hexagonal Y3CuSnS7 [P6_3, No. 173], under biaxial strain of +3% in the (0001) plane, other dimensions fixed / DFT (r2SCAN) / lowest q = 0 optical phonon frequency ν_opt (minus sign if imaginary) 46.73 cm⁻¹ / mean clamped-ion dielectric constant 6.816 / mean long-wavelength refractive index 2.611
trigonal Mo2Ru3Ni [P3m1, No. 156], [11-20]–[1-100] shear strain: +1.5% / r2SCAN+rVV10 / DOS within ~0.2 eV of EF 1.005 states/eV per atom / E_strained − E_unstrained 0.821 meV atom⁻¹ / shearing stress (τ) 1.328 GPa
As2Se3 [P-3m1] / DFT (LDA) / mean atomic volume 22.1 Å³ per atom; vs expt.: As2Se3 (P21/c): volume = 25.93 Å³/atom (diffraction)
Heusler ScPd2Sn [Fm-3m], +2% uniaxial strain along [001] / DFT (r2SCAN) / density ρ 8.925 g/cm³ / average nearest-neighbor distance ⟨dNN⟩ 2.834 Å / min. Sn–1NN distance 2.834 Å / longest Sn–X distance (X = first-shell neighbor) 2.834 Å / average Poisson strain -0.885 %
In3GaN3Sb [Pm] / PET-MAD-S 1.6 (machine-learned potential) / compression modulus 67 GPa
tetragonal gallium monoarsenide (GaAs) [P4_2/mnm, No. 136], +1.2% biaxial strain parallel to (001) / r2SCAN+D4 / mean atomic volume 24.2 Å³ per atom; vs expt.: unstrained GaAs (F-43m): volume = 22.59 Å³/atom (diffraction)
tetragonal lead(II) titanate [P4mm, No. 99] / DFT (r2SCAN) (remark: doubtful: two programs disagree under PBEsol) / ε(0) 39.9; vs expt.: static permittivity = 200 (perovskite, approximate value)
orthorhombic gallium sesquioxide (Ga2O3) [Pbcn, No. 60], +2% biaxial strain parallel to (100) / DFT (r2SCAN) (remark: without LO-TO splitting) / maximum zone-center phonon frequency (no LO-TO splitting) 707 cm⁻¹; vs expt.: unstrained Ga2O3 (monoclinic beta, C2/m): highest zone-centre phonon = 766.7 cm⁻¹ (single crystal, 300 K, Raman scattering)